At the DFT-PBE level, K2S3 (Cmc2_1) shows a volume of 28 Å³ per atom. In experiments on it, the volume is 27.08 Å³/atom (diffraction). According to PET-MAD-S 1.6 (machine-learned potential), Ba2SeS3 (P1) has a volume of 31 Å³ per atom. According to DFT-PBEsol, CaZn2Sb2 (P-3m1) has a volume of 25 Å³ per atom. In experiments on CaZn2Sb2 (P-3m1), the volume is 25.50 Å³/atom (diffraction). At the DFT-PBE level, CoFe3Al (Cm) shows a volume of 12 Å³ per atom. At the DFT-PBEsol level, Ga2Al2PAs3 (Amm2) shows a volume of 22 Å³ per atom. At the PET-MAD-S 1.6+D3(BJ) (machine-learned potential) level, Bi4Sb2Te9 (C2/m) shows a volume of 34 Å³ per atom. At the DFT (LDA) level, ferroelectric LiNbO3 (R3c) shows a volume of 10 Å³ per atom. Measurements on LiNbO3 (R3c) find a volume of 10.62 Å³/atom (293 K, diffraction). At the DFT-PBEsol level, CoFe (P-6m2) shows a volume of 10 Å³ per atom. When CoFe (Pm-3m) is measured, the volume is 11.66 Å³/atom (diffraction). According to PET-MAD-S 1.6 (machine-learned potential), AlGa5Sb6 (Cm) has a volume of 29 Å³ per atom. At the Buckingham (force field) level, TiO2 (P3_121) shows a volume of 21 Å³ per atom. In the lab, TiO2 (P42/mnm) shows a volume of 10.41 Å³/atom (diffraction). At the DFT-PBE level, Sn2Cu2AgAuPd2 (Pm) shows a volume of 17 Å³ per atom. At the DFT-PBE level, Al4GaP5 (I-4) shows a volume of 21 Å³ per atom.